Relaxed structures from a DFT study of Pt on Ga's site in ZnInGaO4 (R3m)

They can include metastable forms and reference structures, such as a clean host or a free molecule. Learned potentials proposed many of the starting structures, and made any amorphous part.

A periodic cell (Ga8In9O36PtZn9, charge +1, atomic moments summing to 1.8 μB), relaxed in r2SCAN with forces of up to 0.19 eV/Å left:
63
Lattice="-4.966 -8.6013 0 4.966 -8.6013 0 -1.6553 -4.7785 8.5883" pbc="T T T"
Zn 0.042 -11.498 0.067
O -0.052 -15.281 0.539
O 1.822 -12.523 0.522
O -1.662 -12.431 0.54
O -0.002 -9.553 0.54
O 3.272 -9.52 0.539
O 1.601 -6.661 0.547
O -3.317 -9.557 0.557
O -1.677 -6.709 0.576
O 0.004 -3.798 0.576
O 0.028 -11.486 2.376
O -0.008 -17.2 2.488
Ga -0.133 -15.334 2.544
O 1.525 -14.513 2.517
O -1.716 -14.339 2.496
Pt 1.929 -12.587 2.508
Ga -1.637 -12.439 2.514
O -3.278 -11.465 2.524
O 3.395 -11.27 2.516
Ga -3.311 -9.559 2.519
Ga 0.021 -9.567 2.514
Ga 3.279 -9.424 2.542
O -1.644 -8.633 2.524
O 1.626 -8.549 2.496
Ga -1.655 -6.738 2.528
Ga 1.595 -6.656 2.528
O -0.043 -5.711 2.517
Ga 0.039 -3.801 2.528
O -1.678 -18.122 4.503
O -3.326 -15.285 4.491
O -0.044 -15.292 4.504
O 1.759 -12.485 4.489
O -4.985 -12.406 4.464
O -1.611 -12.425 4.458
O 0.02 -9.598 4.458
O -3.333 -9.546 4.465
O -1.683 -6.685 4.464
In -3.295 -11.465 5.504
In -1.651 -8.618 5.505
In -0.012 -5.729 5.541
In -0.012 -17.197 5.563
In 1.649 -14.373 5.597
In -1.672 -14.339 5.579
In -0.003 -11.467 5.554
In 3.339 -11.446 5.595
In 1.648 -8.589 5.579
O -3.323 -13.356 6.596
O 0.011 -13.364 6.596
O -4.946 -10.512 6.601
O -1.671 -10.504 6.597
O 1.647 -10.534 6.596
O -3.302 -7.665 6.601
O -0.027 -7.648 6.596
O -1.654 -4.78 6.621
O -1.647 -16.254 6.675
Zn -4.988 -10.634 8.53
Zn -3.219 -7.568 8.531
Zn -4.951 -16.24 8.563
Zn -3.313 -13.4 8.562
Zn -0.032 -13.339 8.568
Zn -1.703 -10.487 8.563
Zn 1.602 -10.512 8.567
Zn -1.658 -4.781 8.586

A periodic cell (Ga8In9O36PtZn9, atomic moments summing to 0.9 μB), relaxed in r2SCAN with forces of up to 0.23 eV/Å left:
63
Lattice="-4.966 -8.6013 0 4.966 -8.6013 0 -1.6553 -4.7785 8.5883" pbc="T T T"
Zn -3.304 -11.463 0.001
Zn -1.66 -8.615 0.001
Zn 0.055 -11.505 0.157
O -0.056 -15.28 0.526
O -1.678 -12.454 0.513
O 1.855 -12.538 0.516
O 0.012 -9.528 0.512
O 3.271 -9.514 0.525
O 1.613 -6.668 0.545
O -3.328 -9.55 0.561
O -1.657 -6.692 0.561
O -0.001 -3.825 0.561
O -0.129 -11.396 2.426
O -0.028 -17.191 2.495
Ga -0.143 -15.319 2.542
O 1.519 -14.55 2.515
O -1.718 -14.324 2.497
Pt 2.078 -12.685 2.496
Ga -1.671 -12.406 2.506
O -3.33 -11.464 2.504
O 3.414 -11.252 2.51
Ga -3.324 -9.552 2.523
Ga -0.025 -9.556 2.506
Ga 3.26 -9.429 2.542
O -1.67 -8.591 2.504
O 1.613 -8.555 2.498
Ga -1.649 -6.682 2.524
Ga 1.621 -6.671 2.538
O 0.01 -5.74 2.545
Ga -0.011 -3.831 2.523
O -1.679 -18.112 4.513
O -3.297 -15.3 4.518
O -0.052 -15.295 4.514
O -1.66 -12.451 4.472
O 1.813 -12.512 4.473
O -4.976 -12.415 4.471
O -3.333 -9.545 4.465
O 0.02 -9.544 4.472
O -1.67 -6.688 4.472
In 0.007 -11.475 5.433
In -3.299 -11.469 5.512
In -1.649 -8.613 5.513
In -0.003 -5.732 5.533
In -0.014 -17.196 5.571
In 1.659 -14.37 5.585
In -1.665 -14.341 5.615
In 3.345 -11.455 5.581
In 1.653 -8.59 5.615
O -3.331 -13.359 6.617
O 0.029 -13.34 6.57
O 1.635 -10.559 6.568
O -4.948 -10.515 6.599
O -1.651 -10.517 6.574
O -3.299 -7.66 6.599
O -0.029 -7.638 6.616
O -1.642 -4.786 6.625
O -1.635 -16.26 6.717
Zn -0.027 -13.329 8.544
Zn -4.985 -10.633 8.534
Zn -1.68 -10.501 8.539
Zn 1.596 -10.519 8.542
Zn -3.216 -7.57 8.536
Zn 3.301 -13.377 8.585

A periodic cell (Ga8In9O36PtZn9, charge +3), relaxed in DD-RSH-CAM with forces of up to 0.24 eV/Å left:
63
Lattice="-4.966 -8.6013 0 4.966 -8.6013 0 -1.6553 -4.7785 8.5883" pbc="T T T"
Zn -4.957 -8.595 0.011
Zn 1.647 -8.623 0.013
Zn -1.679 -8.518 0.01
Zn 0.028 -5.72 0.004
O 1.696 -6.709 0.517
O -0.018 -15.282 0.568
O -1.636 -12.389 0.609
O 1.585 -12.344 0.562
O -0.026 -9.576 0.639
O -3.304 -9.525 0.587
O -1.679 -6.581 0.61
O -0.01 -3.778 0.646
O 3.312 -9.693 0.724
O 0.028 -17.112 2.517
Ga -0.071 -15.247 2.531
O -1.681 -14.317 2.512
O 1.523 -14.228 2.471
Ga -1.772 -12.465 2.549
Pt 1.537 -12.339 2.54
O -3.282 -11.412 2.523
O -0.124 -11.43 2.541
Ga -3.29 -9.483 2.529
Ga -0.054 -9.338 2.542
Ga 3.337 -9.326 2.541
O -1.681 -8.46 2.51
O 1.65 -8.547 2.506
Ga 1.709 -6.698 2.52
Ga -1.595 -6.532 2.536
O 0.154 -5.793 2.489
O -1.661 -4.174 2.562
Ga 0.23 -3.935 2.557
O 3.306 -9.708 4.34
O -4.973 -12.393 4.448
O -0.017 -9.579 4.424
O -1.675 -6.586 4.444
O -3.289 -15.296 4.499
O -0.001 -15.267 4.468
O -1.618 -12.39 4.466
O 1.584 -12.364 4.506
O -3.299 -9.532 4.458
In 0.011 -17.198 5.485
In -1.659 -14.321 5.534
In -3.312 -11.432 5.548
In -1.664 -8.558 5.502
In 1.633 -8.598 5.502
In 1.638 -14.332 5.569
In 3.325 -11.471 5.621
In 0.009 -5.713 5.555
In -0.037 -11.443 5.675
O -1.653 -16.286 6.518
O -0.007 -13.393 6.625
O -3.306 -13.338 6.597
O -4.977 -10.467 6.575
O -1.676 -10.459 6.602
O 1.663 -10.469 6.568
O -3.317 -7.638 6.571
O -0.021 -7.637 6.572
O -1.683 -4.768 6.609
Zn -1.738 -16.192 8.448
Zn -0.038 -19.11 8.544
Zn -3.279 -7.681 8.502
Zn -3.306 -19.09 8.557
Zn -4.968 -16.195 8.564
